[r2SCAN meta-GGA] Hg₂Hf₂U (I4/mmm): maximum magnetic moment on an individual atom = 2.22 μ_B, μ_0M_s = 0.00 T, unsigned degree of spin polarisation at EF = 0.0 %, ferromagnetic stabilization energy relative to the lowest competing magnetic order = -38 meV per magnetic atom
[r2SCAN meta-GGA] Sc₂ThCaSi₂ (P4/nmm) (remark: the magnetic order is undecided): maximum magnetic moment on an individual atom = 0.09 μ_B, μ_0M_s = 0.02 T, unsigned degree of spin polarisation at EF = 27 %, ferromagnetic stabilization energy relative to the lowest competing magnetic order = 0.7 meV per magnetic atom
[r2SCAN meta-GGA] ScLaGe (I4/mmm): maximum magnetic moment on an individual atom = 0.26 μ_B, μ_0M_s = 0.15 T, unsigned degree of spin polarisation at EF = 61 %
[r2SCAN meta-GGA] Ru₂Y (Fd3̄m) (remark: the magnetic order is undecided): maximum magnetic moment on an individual atom = 0.24 μ_B, μ_0M_s = 0.08 T, unsigned degree of spin polarisation at EF = 42 %, ferromagnetic stabilization energy relative to the lowest competing magnetic order = 4 meV per magnetic atom
[r2SCAN+U] Mn₂BiO₆ (C2/m) (remark: the magnetic order is undecided): maximum magnetic moment on an individual atom = 2.57 μ_B, μ_0M_s = 0.64 T, unsigned degree of spin polarisation at EF = 17 %, ferromagnetic stabilization energy relative to the lowest competing magnetic order = 0.0 meV per magnetic atom
[r2SCAN+U] 2H-barium manganese trioxide (P6₃/mmc): maximum magnetic moment on an individual atom = 2.54 μ_B, μ_0M_s = 0.00 T, ferromagnetic stabilization energy relative to the lowest competing magnetic order = -106.4 meV per magnetic atom; vs lab value: ordered moment 1.31 μB (for Mn, 1.7 K, neutron powder diffraction)
[r2SCAN meta-GGA] NiMoAs (Pnma): maximum magnetic moment on an individual atom = 0.61 μ_B, μ_0M_s = 0.24 T, unsigned degree of spin polarisation at EF = 8 %, ferromagnetic stabilization energy relative to the lowest competing magnetic order = 5 meV per magnetic atom
[GGA-PBE] Al₂La₃Ge₂ (Immm): maximum magnetic moment on an individual atom = 0.15 μ_B, μ_0M_s = 0.00 T, unsigned degree of spin polarisation at EF = 0.0 %, ferromagnetic stabilization energy relative to the lowest competing magnetic order = -4 meV per magnetic atom